Task: estimate the HSE06 hybrid DFT result for Ag2O3 in Fdd2 (+3% uniaxial strain along [001], other dimensions held).
Answer: lowest Γ-point phonon frequency excluding acoustic modes (imaginary reported as negative) 115.8 cm^-1

Q: What does r2SCAN meta-GGA give for In2Al2AsSb3 in Pmm2 (on the lattice of In2Ga2AsSb3)?
A: The average nearest-neighbor distance is 2.655 Å and the average nearest-neighbor distance at the 4-coordinate Al site is 2.638 Å.

Q: What does DFT (PBEsol) give for InGaP2 in Cmmm (at 3 GPa) (remark: without LO-TO splitting)?
A: The maximum zone-center phonon frequency (no LO-TO splitting) is 395 cm^-1.
In experiments on InGaP2 (alloy, F-43m) at ambient pressure, the highest zone-centre phonon is 372 cm⁻¹ (infrared transmission).

Task: estimate the HSE06+D3(BJ) result for I8BrCl3 in P1 (remark: doubtful).
Answer: harmonic mean of the directional hole effective masses 1.054 m_0

Task: estimate the r2SCAN meta-GGA result for stannite Cu2ZnGeTe4.
Answer: cell length a 6.026 Å, c-axis length 11.99 Å, calculated density 5.918 g/cm^3, average nearest-neighbor distance 2.580 Å, smallest first-neighbour distance of germanium 2.647 Å and distance from Ge to its farthest first-shell neighbor 2.647 Å
When it is measured, a = 5.954 Å (reported as stannite, Cu/Zn disorder likely, X-ray diffraction) and the density is 6.067 g/cm³ (stannite, 300 K, X-ray).

Task: estimate the r2SCAN meta-GGA result for Ba3SrAg4Te6 in Cm.
Answer: formation enthalpy -1.23 eV per atom

Q: What does HSE06+BSE give for SrZrO3 in R-3?
A: The lowest direct exciton binding energy is 0.913 eV, the energy of the first bright exciton is 5.473 eV and the RI at 589 nm (incl. excitons) is 2.039.

Task: estimate the r2SCAN meta-GGA result for HgPbSn2Te4 in P2/m.
Answer: calculated density 7.520 g/cm^3, average nearest-neighbor distance 3.139 Å, cell length a 7.790 Å, unit cell dimension b 4.470 Å, c-axis length 7.817 Å and conventional-cell β 110.4 degrees

Q: What does r2SCAN meta-GGA give for MgHg4Se4Te in I-4m2?
A: The calculated density is 7.035 g/cm^3, the average nearest-neighbor distance is 2.670 Å, the cell length a is 4.415 Å, the c-axis length is 30.76 Å and the average nearest-neighbor distance at the 4-coordinate Mg site is 2.589 Å.

Q: What does DFT (PBEsol) give for HfGa2Al in I4/mmm?
A: The Debye temperature (elastic) is 397.0 K.

Task: estimate the DFT (PBEsol) result for Ca8N2Sb2TeSe in Amm2.
Answer: V/N 24.7 Å³/atom

Task: estimate the HSE06 hybrid DFT result for Y2ScInN4 in Cmmm (-2.4% biaxial strain in the (001) plane).
Answer: calculated lowest direct bandgap 1.820 eV

Q: What does r2SCAN meta-GGA give for Cu2SnS3 in Imm2 (at 3 GPa)?
A: The density of states N(E) averaged over approximately E_F ± 0.2 eV is 0.032 states/eV per atom.

Task: estimate the CAM-B3LYP result for CdSiPAs in I212121.
Answer: calculated lowest direct bandgap 4.438 eV

Q: What does DFT (PBEsol) give for Ga3AlPSb3 in Amm2 (on the lattice of Ga3AlPAs3) (remark: without LO-TO splitting)?
A: The maximum zone-center phonon frequency (no LO-TO splitting) is 435 cm^-1.

Q: What does r2SCAN meta-GGA give for ScInN2 in C2/m (remark: doubtful)?
A: The harmonic mean of the directional hole effective masses is 0.612 m_0.